DFT results

Calculations on H6 Ir1 Rb3 in Fm3̄m, no. 225 (under 3 GPa) with r2SCAN yield a calculated electronic band gap of 3.86 eV. With SOGGA11-X, we obtain for As4 Be1 Ge1 Mg1 Pb1 in C2, no. 5 (using the MgBeSnPbAs₄ cell parameters) a calculated electronic band gap of 2.11 eV. Calculations on Co1 Pt4 Si1 in Cmmm, no. 65 with AM05 yield a calculated electronic band gap of 0.00 eV. With HSE06, we obtain for RbNa5As2 in Immm a calculated electronic band gap of 0.35 eV. With PBEsol+SOC, we obtain for Cd1 La2 Mn1 O6 in R3̄, no. 148 a calculated electronic band gap of 1.82 eV. With HSE12s, we obtain for barium aluminum sulfide in I422, no. 97 a calculated electronic band gap of 4.91 eV. Experimentally, BaAl2S4 (cubic, Pa-3) has a band gap of 4.1 eV. With HSE06, we obtain for Ag1 Sc1 Te2 in I4̄2d, no. 122 a calculated electronic band gap of 2.19 eV. Calculations on epsilon-indium(II) selenide (uniaxial strain ∥ [112̄0]: +2.4%) with HSE06+D3 yield a calculated electronic band gap of 1.03 eV. In the lab, unstrained InSe (P-6m2) shows a band gap of 1.31 eV (4 K, near-band-edge photoluminescence peak). Calculations on Fe3 Rh1 in Pmmn, no. 59 with HSEsol (remark: doubtful: it relaxed to a cell whose proportions differ from the given one's by over 8%) yield a calculated electronic band gap of 0.00 eV. With r2SCAN, we obtain for Cd2 S3 Zn1 in P3m1, no. 156 a calculated electronic band gap of 1.64 eV. Calculations on Bi2 K2 Rb2 Zn1 in R3̄m, no. 166 (using the Cs₂K₂ZnBi₂ cell parameters) with PBEsol yield a calculated electronic band gap of 0.41 eV. Calculations on Mo1 S2 Se2 Ta1 in P6̄m2, no. 187 with optB88-vdW yield a calculated electronic band gap of 0.00 eV. Calculations on Hf4 Ru3 Zn1 in P4/mmm, no. 123 (using the Hf₄Fe₃Zn cell parameters) with r2SCAN+rVV10 yield a calculated electronic band gap of 0.00 eV. With HSE06+D3, we obtain for Br2 I1 Si1 in C2/m, no. 12 (using the GeIBr₂ cell parameters) a calculated electronic band gap of 4.48 eV. With vdW-DF-C09, we obtain for Hf3 O8 Zr1 in P4̄m2, no. 115 ((001)-plane biaxial strain: -3%, cell clamped out of plane) a calculated electronic band gap of 4.42 eV. Calculations on As3 Li1 O8 in C2/m, no. 12 (+3% isotropic strain within the (001) plane) with GW (G0W0 from HSE06) yield a calculated electronic band gap of 4.11 eV. With MGGAC, we obtain for niobium gallium carbide MAX phase (uniaxial strain ∥ [112̄0]: +0.8%) a calculated electronic band gap of 0.00 eV. With PBEsol+U, we obtain for Sr2NiTeO6 in Immm (spins parallel) a calculated electronic band gap of 1.91 eV. In the lab, Sr2NiTeO6 (C2/m) shows an optical gap of 3.97 eV (at room temperature, by diffuse reflectance, on a powder). With HSE06, we obtain for SrPbTeO6 in P312 a calculated electronic band gap of 3.46 eV. With PBEsol, we obtain for Mn1 Ni1 Zn6 in I4/mmm, no. 139 (under 12 GPa) a calculated electronic band gap of 0.00 eV. With mBEEF, we obtain for Ag1 La1 S1 in P4/nmm, no. 129 a calculated electronic band gap of 0.00 eV. With MN12-SX, we obtain for Al1 Pt2 in Pnma, no. 62 (+2.4% isotropic strain within the (010) plane) a calculated electronic band gap of 0.00 eV. Calculations on S2 Se2 Sn5 Te1 in R3m, no. 160 (+0.8% isotropic strain within the (101̄0) plane) with HSE06 yield a calculated electronic band gap of 0.23 eV. Calculations on S6 Ta3 W1 in R3, no. 146 with HSE06 yield a calculated electronic band gap of 0.00 eV. With rVV10, we obtain for Ge1 Ir3 in Pm3̄m, no. 221 (using the Ni₃Ge cell parameters) a calculated electronic band gap of 0.00 eV. Calculations on Ni6TeSe7 in Cm with r2SCAN+rVV10 yield a calculated electronic band gap of 0.00 eV. Calculations on an isolated sheet of titanium disulphide with PBEsol yield a calculated electronic band gap of 0.00 eV. Calculations on ReAl in Pm-3m with PBEsol yield a calculated electronic band gap of 0.00 eV. With HSE06, we obtain for Cr6Al2O in P-3m1 a calculated electronic band gap of 0.00 eV. With r2SCAN, we obtain for N2 Nb1 Ta3 Zr2 in P4mm, no. 99 ((001)-plane biaxial strain: +1.6%, cell clamped out of plane) a calculated electronic band gap of 0.00 eV. Calculations on Ni2 Sc1 in Fd3̄m, no. 227 (uniaxial strain ∥ [001]: +2%) with LDA yield a calculated electronic band gap of 0.00 eV. Calculations on La1 Lu1 S3 in Pnma, no. 62 with r2SCAN+D4 yield a calculated electronic band gap of 2.68 eV.